DFT results

Formula, Symmetry, System, Theory, Magnetic moment [μB/atom], experimental value
spinel CoRh2O4, -, -, r2SCAN meta-GGA, 0.00, -
tetragonal Pt3Fe, "P4/mmm, tetragonal", "(001) in-plane biaxial strain of +3.6%, no out-of-plane cell relaxation", PW91, 0.00, "unstrained Fe0.25Pt0.75 (alloy, Fm-3m): saturation moment per atom = 0.94 μB (4.2 K, magnetization)"
tetragonal Be12Mn, "I4/mmm, tetragonal", -, DFT (PBE), 0.11, -
rhombohedral Fe4SbP10, "R3m, rhombohedral", -, DFT (PBE), 0.51, -